Mn3Sn intermetallic in Fm-3m, No. 225; r²SCAN; volume: 16.3 Å³/atom; vs expt.: Mn3Sn (P63/mmc): volume = 15.77 Å³/atom (diffraction)
SrSO4 in Cmcm, No. 63; r²SCAN; volume: 14.5 Å³/atom; vs expt.: SrSO4 (Pnma): volume = 12.78 Å³/atom (diffraction)
RbCu2SnCl8 in P-1; r2SCAN+rVV10; volume: 26.2 Å³/atom
C9H11BrN2O3 in P-1, No. 2; r2SCAN+rVV10; volume: 9.6 Å³/atom
potassium nickel chloride K3NiCl6 in P4/mnc, No. 128; r2SCAN+U+rVV10; volume: 26.7 Å³/atom
VW5Mo4 intermetallic in P4/mmm, No. 123; r²SCAN; volume: 15.5 Å³/atom
C28H26Cu2N6S4 in P-1, No. 2; r2SCAN+rVV10; volume: 10.4 Å³/atom
Ni3SiS4 in C2, No. 5; r²SCAN; volume: 16.6 Å³/atom
Ba2AgGa intermetallic in P2_1/m, No. 11; r²SCAN; volume: 35.6 Å³/atom
Hf2TiCu intermetallic in P4/mmm, No. 123; r²SCAN; volume: 18.2 Å³/atom
cesium potassium manganese chloride CsK2MnCl6 in P2_1/c, No. 14; r2SCAN+U+rVV10; volume: 29.6 Å³/atom
potassium nickel chloride K6NiCl8 in Fm-3m, No. 225; r2SCAN+U+rVV10; volume: 30.5 Å³/atom